DFT results

We ran PET-MAD-S 1.6 (machine-learned potential) on Fr2Pt2Br3Cl3 (R-3m, No. 166) and found that its cell volume per atom is 28 Å3/atom.
We ran r²SCAN+SOC on Ga4Al3Sb4As3 (Imm2) and found that its cell volume per atom is 26 Å3/atom.
When sulfur (P3221, No. 154) (+3% biaxial strain in the (11-20) plane) is calculated with DFT (LDA) (remark: doubtful: it relaxed to a cell whose proportions differ from the given one's by over 8%), the cell volume per atom is 22 Å3/atom. Measurements on unstrained S (Fddd) find a volume of 25.52 Å³/atom (diffraction).
We ran r²SCAN+rVV10 on oxygen (I4/mmm, No. 139) (at 4 GPa, started as I4/mmm) and found that its cell volume per atom is 9 Å3/atom.
We ran rigid-ion Morse (force field) on gahnite (zinc aluminate) and found that its cell volume per atom is 9 Å3/atom. In experiments on it, the volume is 9.44 Å³/atom (diffraction).
When Cu2CdSnSeTe3 (Cm) (-3% uniaxial strain along [100]) is calculated with DFT (PBEsol), the cell volume per atom is 28 Å3/atom.
We ran DFT (PBEsol) on KCNTe (Pbcm, No. 57) and found that its cell volume per atom is 25 Å3/atom.
When Cu6MgGe (P4/mmm, No. 123) is calculated with r²SCAN+rVV10, the cell volume per atom is 12 Å3/atom.
We ran DFT (PBEsol) on UAsTe (P4/nmm, No. 129) and found that its cell volume per atom is 24 Å3/atom. When UAsTe (P4/nmm) is measured, the volume is 25.36 Å³/atom (diffraction).
We ran hybrid DFT (HSE06) on Mg2HfTiN4 (P1, No. 1) and found that its cell volume per atom is 10 Å3/atom.
When BaLa2FeS5 (I4/mcm, No. 140) (spins alternating (101) planes) is calculated with hybrid DFT (HSE06), the cell volume per atom is 24 Å3/atom.
We ran DFT (PBEsol) on Cu4O3 (I41/amd) (-0.8% biaxial strain in the (110) plane) (remark: doubtful) and found that its cell volume per atom is 12 Å3/atom. Experiment gives unstrained Cu4O3 (I41/amd) a volume of 12.09 Å³/atom (diffraction).